PtGeSe (Pca2<sub>1</sub>)
functional: r²SCAN+rVV10
cell volume per atom: 18.4 Å³ per atom
experiment: volume = 18.24 Å³/atom (diffraction)

Cd<sub>2</sub>Sn<sub>3</sub>O<sub>8</sub> (P4<sub>3</sub>32)
functional: HSE06 hybrid DFT
cell volume per atom: 14.3 Å³ per atom

paramelaconite (Cu<sub>4</sub>O<sub>3</sub>)
functional: r2SCAN meta-GGA
cell volume per atom: 11.8 Å³ per atom
experiment: volume = 12.09 Å³/atom (diffraction)

Sc<sub>2</sub>VO<sub>5</sub> (P2<sub>1</sub>/m)
functional: r²SCAN+U
cell volume per atom: 12.4 Å³ per atom
experiment: Sc2VO5 (I-4): volume = 11.08 Å³/atom (296 K, diffraction)

Rb2Hg2PdI8 (C2/m)
functional: r²SCAN+rVV10
cell volume per atom: 38.7 Å³ per atom

BiI3-type vanadium tribromide
functional: r²SCAN+rVV10
cell volume per atom: 27.3 Å³ per atom

SiC (Aem2)
functional: r2SCAN meta-GGA
cell volume per atom: 11.0 Å³ per atom
experiment: SiC (24-layer polytype, R3m): volume = 10.37 Å³/atom (diffraction)

RuPt<sub>2</sub> (P6<sub>3</sub>/mmc)
functional: r²SCAN+rVV10
cell volume per atom: 14.6 Å³ per atom

Ag<sub>19</sub>Te<sub>2</sub> (P-4m2)
functional: r²SCAN+rVV10
cell volume per atom: 19.2 Å³ per atom

Ta<sub>3</sub>V<sub>10</sub>S<sub>25</sub> (P-3m1)
functional: r2SCAN meta-GGA
cell volume per atom: 19.1 Å³ per atom

Pd<sub>4</sub>Ag<sub>5</sub> (I4/mmm)
functional: r2SCAN meta-GGA
cell volume per atom: 16.1 Å³ per atom

Rb<sub>3</sub>Ta<sub>3</sub>W<sub>13</sub>S<sub>32</sub> (P-6)
functional: r²SCAN+rVV10
cell volume per atom: 23.8 Å³ per atom

Nb24As17S10 (Cm)
functional: r2SCAN meta-GGA
cell volume per atom: 17.5 Å³ per atom

yttrium(III) fluoride (YF<sub>3</sub>) (Pm-3m)
functional: r2SCAN meta-GGA
cell volume per atom: 20.6 Å³ per atom
experiment: YF3 (Pnma): volume = 11.96 Å³/atom (diffraction)

Ni<sub>2</sub>In<sub>2</sub>Sn (P-3m1)
functional: r2SCAN meta-GGA
cell volume per atom: 17.6 Å³ per atom

Tl<sub>2</sub>Ge<sub>2</sub>O<sub>7</sub> (C2/m)
functional: r2SCAN meta-GGA
cell volume per atom: 13.8 Å³ per atom

lead uranate (PbUO<sub>4</sub>) (Cmmm)
functional: r2SCAN meta-GGA
cell volume per atom: 16.8 Å³ per atom

RbY2AsTe2 (P63/mmc)
functional: r²SCAN+rVV10
cell volume per atom: 32.0 Å³ per atom

Pb<sub>3</sub>SnTe<sub>4</sub> (Pm-3m)
functional: r²SCAN+rVV10
cell volume per atom: 33.6 Å³ per atom

NbSCl (P-3m1)
functional: HSE06+D3
cell volume per atom: 18.2 Å³ per atom

scandium monoiodide (ScI) (P4/nmm)
functional: r²SCAN+rVV10
cell volume per atom: 28.7 Å³ per atom

MgSi<sub>4</sub>C<sub>4</sub>O (R3m)
functional: HSEsol
cell volume per atom: 10.1 Å³ per atom

RaHfSe<sub>3</sub> (Pnma)
functional: r2SCAN meta-GGA
cell volume per atom: 28.8 Å³ per atom

LaNb<sub>4</sub>S<sub>8</sub> (P6<sub>3</sub>/mmc)
functional: r2SCAN meta-GGA
cell volume per atom: 22.0 Å³ per atom